Computed values

LaRhO3 in Pnma, on the r2SCAN structure | G₀W₀@r²SCAN, plus r²SCAN's shift by spin-orbit coupling | calculated Eg^dir 1.61 eV; vs measured: band gap = 1.35 eV
NaCl-type LiBr | r²SCAN+D4 | C33 50.9 GPa | C44 21.8 GPa | C66 21.8 GPa; vs measured: C44 = 19.1 GPa (rock salt, single crystal)
pyrochlore Y2Ti2O7 | rev-vdW-DF2 | C33 344 GPa | C44 99.8 GPa | C66 99.8 GPa; vs measured: C44 = 97.18 GPa (single crystal, resonant ultrasound spectroscopy)
rock-salt GdAs | RPBE | lattice parameter a 5.951 angstrom; vs measured: a = 5.862 Å (298 K)
rhombohedral Bi2Te3 in R-3m | r²SCAN+D4 | E_f -0.27 eV atom⁻¹; vs measured: formation enthalpy = -77.4 kJ/mol (298 K)
Fe2B2O5 in P-1, structure optimized with r2SCAN+U | HSE06 | calculated band gap Eg 3.53 eV; vs measured: band gap = 3.6 eV (absorption edge from diffuse reflectance)
SiP2O7 in Pa-3 | r2SCAN | E_f -2.47 eV atom⁻¹
zinc-blende BeSe in F-43m | r²SCAN0 | E_f -1.02 eV atom⁻¹